Computed values

alpha-WO$_3$ in P4/nmm, (001) in-plane biaxial strain of +0.8% | DFT (r2SCAN) | average volume per atom 14.1 A^3/atom; vs experiment: unstrained WO3 (P4/nmm): volume = 13.83 Å³/atom (diffraction)
LiScSTe in Pmm2, -3% equibiaxial strain in (001), other strain components zero | DFT (PBE) | ΔE vs. the undeformed cell 19.59 meV/atom | mean in-plane stress σ$_∥$ (positive = tensile) -4.878 GPa
AuCu$_3$Sn$_4$ in P2/m, (001) in-plane biaxial strain of +1% | MACE-MPA-0 (machine-learned potential) | ΔE vs. the undeformed cell 1.086 meV/atom | mean in-plane stress σ$_∥$ (positive = tensile) 0.849 GPa
Pb$_6$S$_5$Se in P$\bar{3}$m1, (0001) in-plane biaxial strain of +1.5% | CHGNet 0.3.0 (machine-learned potential) | average volume per atom 27.8 A^3/atom
AlInGa2Zn2O8 in Pm, #6 | HSE06@PBE | calculated lowest direct band-gap energy E$_{dir}$ 3.390 eV
Ga$_8$Te$_2$Se$_3$S$_3$ in Cm | HSE06@PBE | calculated energy gap 1.60 eV
Zr$_6$CN$_3$ in R3, +1.5% strain applied along the [0001] axis | DFT (PBE) | average DOS within approximately ±0.2 eV of the Fermi level 0.628 states/eV per atom | ΔE vs. the undeformed cell 3.036 meV/atom | tension-positive uniaxial stress 4.352 GPa
Pb$_2$Hg$_2$S$_3$Se in P3m1, under 1.5 GPa pressure | HSE06@PBE (remark: doubtful: the step to a band edge, which was taken from another method's bands, may not hold here) | calculated lowest direct band-gap energy E$_{dir}$ 1.075 eV
hexagonal TaB$_2$, (0001) in-plane biaxial strain of +1.5% | LAK | calculated energy gap 0.00 eV; vs experiment: unstrained TaB2 (P6/mmm): band gap = 0 eV (metallic, no gap)
CaMnN2 in P63/mmc, spins ferromagnetic | DFT (PBEsol) (remark: doubtful: it includes the strain energy of another functional's geometry) | E$_f$ -0.73 eV/atom
NaBi$_2$ in Fd$\bar{3}$m | DFT (r2SCAN) | bulk modulus B 35 GPa
Ni$_3$Sn in Fm$\bar{3}$m | LAK (remark: doubtful: it includes the strain energy of another functional's geometry) | E$_f$ 0.03 eV/atom; vs experiment: Ni3Sn (P63/mmc): formation enthalpy = -97.3 kJ/mol (298 K)
MgTiO$_3$ in P4mm | PBEsol+U | average volume per atom 12.3 A^3/atom; vs experiment: MgTiO3 (R-3): volume = 10.25 Å³/atom (diffraction)
Pb$_2$HfSnO$_6$ in P4/mmm | DFT (PBE) | calculated lowest direct band-gap energy E$_{dir}$ 2.438 eV
ordered CdS$_{0.125}$Se$_{0.875}$ in Pm | DFT (LDA) | shortest center-to-vertex distance in the Cd coordination polyhedron 2.510 angstrom | longest center-to-vertex distance in the Cd coordination polyhedron 2.619 angstrom
coccinite (HgI$_2$), (001) in-plane biaxial strain of -1.2% | PBE+D3(BJ) (remark: without LO-TO splitting) | top zone-centre optical mode 134 cm⁻¹; vs experiment: unstrained HgI2 (red, P42/nmc): highest zone-centre phonon = 144 cm⁻¹ (single crystal, B1g mode; some weaker modes not observed, Raman)